Benchmark for Sb2AsS2 (C2/m)

Volume. Calculations give 24.69 Å³/atom with r2SCAN+D4, 24.48 Å³/atom with SCAN+rVV10, 23.38 Å³/atom with PET-OMAD-S (machine-learned potential), 25.66 Å³/atom with PBE, 24.25 Å³/atom with optB86b-vdW, 22.88 Å³/atom with LDA, 24.24 Å³/atom with rev-vdW-DF2, 22.49 Å³/atom with HSE06+D3(BJ), 25.68 Å³/atom with rVV10, 24.05 Å³/atom with HSE06+D3, 24.54 Å³/atom with r2SCAN+rVV10, 25.53 Å³/atom with r2SCAN, 23.23 Å³/atom with PBEsol and 24.44 Å³/atom with r2SCAN+D3(BJ). In the lab it is 24.04 Å³/atom (diffraction).

Density. Calculations give 5.2 g/cm³ with rev-vdW-DF2, 5.18 g/cm³ with r2SCAN+rVV10, 5.216 g/cm³ with r2SCAN+D3(BJ), 5.65 g/cm³ with HSE06+D3, 5.468 g/cm³ with PBEsol, 4.95 g/cm³ with PBE, 4.98 g/cm³ with r2SCAN, 5.15 g/cm³ with r2SCAN+D4 and 5.23 g/cm³ with optB86b-vdW. Measurements give 5.21 g/cm³ (pääkkönenite, X-ray density).